## RbMnSb (P4/nmm)
PBEsol results
remark: not the ground state
V/N: 30.4 Å3/atom
lab value: volume 31.60 Å³/atom (diffraction)

## hexagonal ZrPd$_{2}$Sb (P6$_{3}$/mmc, no. 194), using the ZrNi$_{2}$Sb cell parameters
r2SCAN results
compression modulus: 314 GPa

## tetragonal Mn$_{2}$AuCuN (P4/mmm, no. 123)
PBEsol+DMFT results
largest persistent d-electron local moment in the paramagnet: 3.300 μ_B
max. d-shell μ$_{inst}$: 3.506 μ_B

## rhombohedral NiPbH$_{6}$ (R-3m, no. 166), -1.2% biaxial strain parallel to (10-10)
PBEsol+DMFT results
largest persistent d-electron local moment in the paramagnet: 0.000 μ_B
max. d-shell μ$_{inst}$: 1.001 μ_B